DFT results

rhombohedral BiScN$_{2}$ (space group R-3m, No. 166) by DFT (r2SCAN) -> optical permittivity ε$_{opt}$ 12.14
tetragonal Na$_{2}$SbO(PO$_{4}$) (space group P4/nmm, No. 129) by DFT (r2SCAN) -> enthalpy of formation -2.09 eV/atom
BaPd2Al2 (space group I4/mmm) by DFT (r2SCAN) -> mean imaginary relative permittivity ε″ due to interband transitions in the 800–2500 nm range 36.7, average 700–1350 nm optical absorption per particle volume for a small spherical nanoparticle in water 3.4 μm² per μm³, average 400–700 nm optical absorption per particle volume for a small spherical nanoparticle in water 35.3 μm² per μm³
hexagonal ZrBeSi (space group P-6m2, No. 187) by DFT (r2SCAN) -> density ρ 4.88 g/cm³, density of states at the Fermi energy 0.10 per eV per atom [measured: ZrBeSi (filled NiAs type, P63/mmc): density = 4.95 g/cm³ (X-ray diffraction)]
hexagonal Mg$_{3}$B$_{2}$ (space group P6$_{3}$/mmc, No. 194), wavelength: 830, thickness: 10 by DFT (r2SCAN) -> lowest of the three principal plasma energies 4.68 eV, lowest plasmon energy 5.30 eV, optical transmission window width above the lowest-energy plasmon 0.00 eV
trigonal thallium monotelluride (space group P-3m1, No. 164) by r2SCAN+rVV10 -> enthalpy of formation -0.12 eV/atom [measured: TlTe (I4/mcm): formation enthalpy = -45 kJ/mol (at 298 K, by electromotive force measurements)]
orthorhombic Ca$_{6}$SiN$_{2}$Se (space group Cmmm, No. 65) by DD-r2SCANH with spin-orbit coupling -> calculated bandgap energy 1.14 eV
HfZrS (space group P-6m2) by DFT (PBEsol) -> enthalpy of formation -1.13 eV/atom